Simulation summary

MoZn (space group I4/mmm, #139) (-1% biaxial strain parallel to (100)) was studied in r²SCAN+rVV10, where its volume equals 14.5 Å³/atom.
Ni2Ag2In5Bi (space group P3m1) was studied in HSE, where its volume equals 21.1 Å³/atom.
Li4SnS4 (space group I-42m, #121) was studied in LDA, where its volume equals 20.0 Å³/atom.
Within GGA-PBEsol, Lu2AsO2 (space group I4/mmm) is found to have a volume of 16.6 Å³/atom.
NiTa3Nb2Ru6 (space group P4mm, #99) was studied in r²SCAN, where its volume equals 15.2 Å³/atom.
IrBiS (space group P213) was studied in r²SCAN+D3(BJ)+SOC, where its volume equals 19.4 Å³/atom.
TaAlSi (space group P21/m) (-0.75% biaxial strain in the (010) plane) was studied in r²SCAN, where its volume equals 15.3 Å³/atom.
Sr8SnPbO12 (space group R-3, #148) (-2% uniaxial deformation along [11-20]) was studied in r²SCAN, where its volume equals 15.7 Å³/atom.
Within r²SCAN, LaPd2Ga (space group P63/mmc) is found to have a volume of 20.6 Å³/atom.
VFe2C (space group Pna2_1, #33) (-0.75% uniaxial deformation along [100]) was studied in r²SCAN (remark: doubtful), where its volume equals 10.0 Å³/atom.
FeNi4Zn2Sn (space group P4/mmm, #123) was studied in LDA (remark: not the ground state), where its volume equals 11.8 Å³/atom.
MgCuS2 (space group P3m1, #156) was studied in GGA-PBEsol, where its volume equals 19.6 Å³/atom.
In the lab, unstrained CsPbBr3 (Pnma) shows a volume of 39.66 Å³/atom (293 K, diffraction). CsPbBr3 (space group Cmcm) (+2% uniaxial strain along [100]) was studied in r²SCAN, where its volume equals 39.0 Å³/atom.
Within PET-OMAD-S (machine-learned potential), LuZn4 (space group I4/mmm, #139) is found to have a volume of 16.4 Å³/atom.
Within HISS, CoPt3Ni2Si3 (space group Imm2, #44) (+1% uniaxial deformation along [001]) is found to have a volume of 13.1 Å³/atom.
In the lab, SO2 (Aea2) shows a volume of 18.45 Å³/atom (143 K, diffraction). Within HSE06+D3, SO2 (space group Aea2) is found to have a volume of 19.0 Å³/atom.
Within r²SCAN, CaNi4Ga3 (space group R-3m, #166) is found to have a volume of 14.7 Å³/atom.
Within HSE, Ca4FeNi2C5 (space group C2/m, #12) (+1.5% biaxial strain parallel to (001)) (remark: not the ground state; doubtful) is found to have a volume of 16.4 Å³/atom.
Within SevenNet-0+D3(BJ) (machine-learned potential), MgCdPb2O4 (space group Pmm2) (remark: doubtful: it relaxed to a cell whose proportions differ from the given one's by over 8%) is found to have a volume of 16.8 Å³/atom.
Ga7AlN8 (space group Cm) (at 6 GPa) was studied in CHGNet 0.3.0 (machine-learned potential), where its volume equals 11.2 Å³/atom.
Within GGA-PBEsol, SrAg6F8 (space group R-3, #148) (remark: doubtful: it relaxed to a cell whose proportions differ from the given one's by over 8%) is found to have a volume of 15.2 Å³/atom.
HfZrNiCo (space group F-43m, #216) was studied in MACE-MPA-0 (machine-learned potential), where its volume equals 16.2 Å³/atom.
PtCo4Ni3 (space group Pmm2, #25) (-1% biaxial strain parallel to (010)) was studied in PET-OMat-S (machine-learned potential), where its volume equals 11.4 Å³/atom.
Sr2ZnO3 (space group P-3m1) was studied in PBEsol+D3(BJ), where its volume equals 13.8 Å³/atom.